DFT results

DFT-r2SCAN gives CeSn3O8 (No. 221) an atomic volume of 11.6 Å³ per atom.

DFT-HSE06 predicts that MgHg6Se5Te2 (No. 160) (under biaxial strain of -0.8% in the (0001) plane) has an atomic volume of 30.5 Å³ per atom.

DFT-HSE06 gives MgLa2O4 (No. 74) a formation energy per atom of -3.14 eV atom⁻¹.

DFT-PBEsol gives Li2CaGeSe2S2 (No. 42) an orientationally averaged effective hole mass (harmonic average) of 0.602 m0, a modulus of rigidity (Hill average) of 19.46 GPa, an aggregate Young's modulus Y (VRH) of 49.46 GPa, a Poisson's ratio νH in the Hill approximation of 0.271 and an aggregate compressional wave velocity VP of 4.192 km/s.

DFT-r2SCAN predicts that InAl3P3As (No. 156) has a volumetric mass density of 3.375 g/cm^3, an average nearest-neighbor distance of 2.407 Å, an a-axis length of 3.973 Å, a c of 13.09 Å and an average In-site bond length (4 nearest neighbors) of 2.511 Å.

r2SCAN+rVV10 predicts that TiHfB2 (No. 38) has an atomic volume of 11.7 Å³ per atom.

DFT-HSE06 gives GaAl3N4 (No. 38) (under biaxial strain of -1.5% in the (001) plane) a calculated bandgap energy of 4.32 eV. In the lab, GaAl3N4 (alloy, P63mc) shows a band gap of 5.2 eV (film, doped, 295 K, photoluminescence).

DFT-PBEsol gives Mg2Hg3Zn3S8 (No. 156) a CBM effective mass of 0.11 m0.

rVV10 predicts that HfWSe4 (No. 12) has a DOS near EF (about ±0.2 eV) of 0.585 states/eV per atom, a modulus of rigidity (Hill average) of 24.85 GPa, an aggregate Young's modulus Y (VRH) of 61.73 GPa and a Poisson's ratio νH in the Hill approximation of 0.242.

DFT-PBEsol gives BaSnO3 (No. 148) a calculated Eg (direct) of 3.150 eV. In the lab, BaSnO3 (cubic perovskite, Pm-3m) shows a smallest direct gap of 3.57 eV (single crystal, 300 K, STEM-EELS).

DFT-r2SCAN predicts that RbLi2BiBr3Cl3 (P1) (+0.5% biaxial strain in the (100) plane) has a strain energy per atom of 0.117 meV atom⁻¹ and an average in-plane normal stress (+ tensile, − compressive) of 0.114 GPa.

DFT-PBEsol gives Mn3Si (No. 194) (remark: not the ground state) an atomic volume of 10.9 Å³ per atom. Experiment gives Mn3Si (Fm-3m) a volume of 11.67 Å³/atom (diffraction).

DFT (LDA) gives Na2InPb (No. 216) a formation energy per atom of -0.15 eV atom⁻¹.

LAK predicts that full-Heusler MnCo2Si (under biaxial strain of +0.5% in the (001) plane) has a DOS near EF (about ±0.2 eV) of 0.272 states/eV per atom, an average band velocity magnitude at EF of 5.948 10⁵ m/s, a spin polarisation near the Fermi level of 87.85 % and a maximum spin magnetic moment on a single atom of 3.214 Bohr magnetons. When unstrained MnCo2Si (L21, Fm-3m) is measured, the ordered moment is 3.6 μB (for Mn).

r2SCAN+SOC predicts that Au5Ni (P4/mmm) has a DOS near EF (about ±0.2 eV) of 0.417 states/eV per atom.

DFT-PBEsol gives Pb2WO5 (C2/c) a compression modulus of 93 GPa.